Calculated properties

SrGa4O7 [C2/c, no. 15] by HSE06+BSE => index of refraction at 589 nm (excitons included) 1.875
Mg4LaCd [P4/mmm] by r2SCAN meta-GGA => formation energy per atom -0.09 eV/atom
SmIr2Ge2 [I4/mmm] by MACE-MPA-0 (machine-learned potential) => modulus of rigidity (Hill average) 69.37 GPa, VRH-averaged elastic modulus E 179.0 GPa, elastic constant C11 239.7 GPa, elastic constant C12 95.96 GPa, elastic constant C13 98.20 GPa, elastic constant C33 215.8 GPa
Fe2CoGe [P4/mmm, no. 123], (100) plane strained biaxially by +0.5% by HSE06 hybrid DFT => magnetic moment per atom 2.01 μ_B/atom [observed: unstrained Fe2CoGe (F-43m): saturation moment per atom 1.35 μB (polycrystal, 5 K, SQUID magnetometry at 5 T)]
chalcopyrite CuGaSe2 [I-42d], +1.5% biaxial strain in the (110) plane by HSE06 hybrid DFT => calculated Eg 1.29 eV [observed: unstrained CuGaSe2 (chalcopyrite, I-42d): band gap 1.67 eV]
Ag2ScBO4 [I-4, no. 82], +2.4% shear, axes [100] and [001] by CAM-B3LYP => calculated minimum vertical band gap 6.134 eV
MgCu2SiS4 [I-42m] by GGA-PBEsol => formation energy per atom -0.75 eV/atom
TaIrAuNi [I-4m2, no. 119] by DFT-LDA => density of states within about 0.2 eV of the Fermi energy 0.448 states/eV per atom, avg. Fermi velocity vF 4.412 10⁵ m/s
Ca4PbTe5 [I4/mmm, no. 139], external pressure of 0.5 GPa by GGA-PBEsol => volume per atom 31.4 Å³ per atom
Cs2N3Br [P4/mbm] by mBEEF => volume per atom 29.4 Å³ per atom
BaZrV2O8 [P-3m1, no. 164] by PET-OMat-S (machine-learned potential) => bulk modulus B 63 GPa
SbOF (antimony(III) oxyfluoride) [Pna21, no. 33] by r2SCAN+D3(BJ) (remark: without LO-TO splitting) => maximum zone-center phonon frequency (no LO-TO splitting) 716 cm^-1
HfVTi2N4 [Cmmm, no. 65] by r2SCAN meta-GGA => volume per atom 9.8 Å³ per atom
Sn2Zn2SeTe3 [R3m, no. 160] by r2SCAN+rVV10 => volume per atom 28.5 Å³ per atom
YGaCO [R-3m, no. 166] by r2SCAN meta-GGA => electron effective mass 0.53 m_e
AlIn3N4 [Pm-3m, no. 221] by HSE06 hybrid DFT (remark: without LO-TO splitting) => maximum zone-center phonon frequency (no LO-TO splitting) 575 cm^-1